CdGaSbTe (R3m), (11-20) face, 8.8 Å film by DFT-HSE06 -> mean NN distance 2.687 Å, film thickness (nucleus to nucleus) 7.356 Å, shortest nearest-neighbor distance 2.623 Å
intermetallic Co<sub>2</sub>AuSn<sub>4</sub> (R-3m), Cu-for-Co substitution (Cu<sub>Co</sub>), 1 in 8 by DFT-r2SCAN -> energy of substitution -0.22 eV
NiWO4 (P2/c) by DFT-HSE06 (remark: not the ground state) -> theoretical largest energy gap near the Fermi level 3.688 eV, theoretical E<sub>LUMO</sub> − E<sub>HOMO</sub> 3.688 eV, highest spin magnetic moment among all atomic sites 1.757 μ_B [experiment: band gap 3.0 eV (monoclinic wolframite, powder, 300 K, optical absorption), ordered moment 2.25 μB (for Ni, by neutron diffraction, on a single crystal)]
barium palladium silver antimonide (Ba<sub>2</sub>PdAg<sub>3</sub>Sb<sub>4</sub>) (P-4m2), Cd-for-Ag substitution (Cd<sub>Ag</sub>) (4-fold site), 1 in 12 by r²SCAN+SOC (remark: doubtful: it includes the strain energy of another functional's geometry) -> energy of substitution -0.14 eV
intermetallic ZnIn<sub>5</sub>Ga<sub>4</sub> (C2/m), (100) face, 8.4 Å film by SG4 (remark: doubtful: it includes the strain energy of another functional's geometry) -> γ<sub>surf</sub> 0.56 J/m^2
YSeF (P4/nmm), (100) face, 11.5 Å film by HSEsol -> valence band maximum below the vacuum level 5.88 eV
PtGeSb (P2<sub>1</sub>/c), (001) face, 8.8 Å film by DFT (LDA) -> density of states N(E) averaged over approximately E<sub>F</sub> ± 0.2 eV 0.473 states/eV per atom
Ti3FeAl3Si2 (P-62m), V substituting for Ti, 16.7% V by SCAN -> density of states N(E) averaged over approximately E<sub>F</sub> ± 0.4 eV 0.673 states/eV per atom
hafnium nickel germanide (HfNiGe) (P6<sub>3</sub>mc), (11-20) face, 8.1 Å film by WC -> WF 4.10 eV
intermetallic Cu<sub>12</sub>InGaSn<sub>2</sub> (P-6m2) by DFT-r2SCAN -> average volume per atom 13.5 Å^3/atom
CoSiGe (P4/nmm) by PBEsol+DMFT -> largest persistent d-electron local moment in the paramagnet 0.044 μ_B, largest instantaneous d-electron local moment 1.297 μ_B, QP mass enhancement 1.140
thallium tantalum selenide (TlTaSe<sub>3</sub>) (Pnma), (001) face, 14.7 Å film by DFT-HSE06 -> mean NN distance 2.593 Å, film thickness (nucleus to nucleus) 14.23 Å, shortest nearest-neighbor distance 2.358 Å
intermetallic HfNb<sub>11</sub> (C2/m), neutral Hf on the Nb site (Hf<sub>Nb</sub>) (site 2 of 5), 36-atom cell by DFT-HSE06 -> density of states N(E) averaged over approximately E<sub>F</sub> ± 0.4 eV 1.135 states/eV per atom
Sr<sub>3</sub>LaRuZnO<sub>8</sub> (Amm2) by DFT-PBEsol -> highest spin magnetic moment among all atomic sites 1.402 μ_B
InGa<sub>6</sub>As<sub>6</sub>Sb (Cm), Sn-for-Ga substitution (Sn<sub>Ga</sub>) (site 5 of 6), 1 in 18 by DFT-r2SCAN (remark: doubtful) -> energy of substitution 1.35 eV
O1-NiO<sub>2</sub> (P-3m1), Br-for-O substitution (Br<sub>O</sub>), 16.7% Br by DFT (LDA) (remark: doubtful: the moment doesn't fit the electron count, so bands are partly filled on this k-mesh) -> theoretical largest energy gap near the Fermi level 0.337 eV, theoretical E<sub>LUMO</sub> − E<sub>HOMO</sub> 0.000 eV
zirconium tantalum tungsten carbide (Zr<sub>3</sub>TaWC<sub>5</sub>) (Cm), neutral Ta on the Zr site (Ta<sub>Zr</sub>) (site 3 of 3), 30-atom cell, from the pure elements by PET-OMat-S (machine-learned potential) -> defect formation enthalpy ΔH<sub>f</sub> 0.50 eV
intermetallic Au<sub>8</sub>CuSn<sub>2</sub> (C2/m) by DFT-HSE06 -> theoretical band gap E<sub>g</sub> 0.00 eV
intermetallic SrIr<sub>2</sub>In<sub>2</sub> (P4/nmm), (100) face, 6.7 Å film by r²SCAN+rVV10 -> density of states N(E) averaged over approximately E<sub>F</sub> ± 0.2 eV 0.551 states/eV per atom
tin silicide (SnSi<sub>7</sub>) (I-42m), Sb-for-Sn substitution (Sb<sub>Sn</sub>), 1 in 4 by WC -> theoretical largest energy gap near the Fermi level 0.215 eV, theoretical E<sub>LUMO</sub> − E<sub>HOMO</sub> 0.000 eV
ZrTeS<sub>4</sub> (C2/m), two-dimensional (2D) nanosheet, 5 layers by DFT (LDA) -> electron effective mass 0.17 mₑ
rhombohedral perovskite LaCuO<sub>3</sub> by DFT-r2SCAN -> ΔE<sub>f</sub> -2.30 eV atom⁻¹
SrSn2Se3 (P-3m1), (10-10) surface, 3.7 Å film by GW (G0W0@r²SCAN) -> theoretical direct band gap 2.134 eV
Ta<sub>2</sub>Te<sub>2</sub>Se (C2/m), two-dimensional (2D) nanosheet, 1 layer by HSE06+D3(BJ) -> density of states N(E) averaged over approximately E<sub>F</sub> ± 0.2 eV 0.322 states/eV per atom